Calculated properties

At the PBE level, alpha-GaN (-0.5% uniaxial strain along [11-20]) shows a CBM effective mass of 0.16 m_e. Experiment gives unstrained GaN (wurtzite, P63mc) an electron mass of 0.2 m_e. At the PBEsol+D3(BJ) level, Ge2ZnO3 (C2/m) shows a CBM effective mass of 1.04 m_e. According to PBEsol, KLaZr2O6 (Amm2) (remark: doubtful) has a CBM effective mass of 0.70 m_e. At the r2SCAN level, Mg6SeSTe4 (C222) shows a CBM effective mass of 0.25 m_e. According to r2SCAN, In3Al5As8 (P3m1) has a CBM effective mass of 0.10 m_e. At the r2SCAN level, Sr2HfSnO6 (P4/mmm) shows a CBM effective mass of 0.33 m_e. According to PBEsol, BaCaTi2O6 (P4/mmm) (at 4 GPa) has a CBM effective mass of 0.54 m_e. According to PBE, SnSi5C6 (P3m1) (+2.4% biaxial strain in the (0001) plane, other dimensions held) has a CBM effective mass of 0.40 m_e. At the PBE level, β-tridymite SiO2 (P63/mmc) shows a CBM effective mass of 0.59 m_e. Experimentally, SiO2 (amorphous) has an electron mass of 0.5 m_e (film, tunnelling effective mass, thermally grown thin oxide, Fowler-Nordheim tunnelling). According to LAK, KScTi2O6 (Amm2) has a CBM effective mass of 1.90 m_e. According to PBEsol, GeSiO4 (P-421m) has a CBM effective mass of 0.35 m_e. According to PBE, Ca2TiSnO6 (Pmm2) (at 16 GPa) (remark: doubtful) has a CBM effective mass of 1.59 m_e.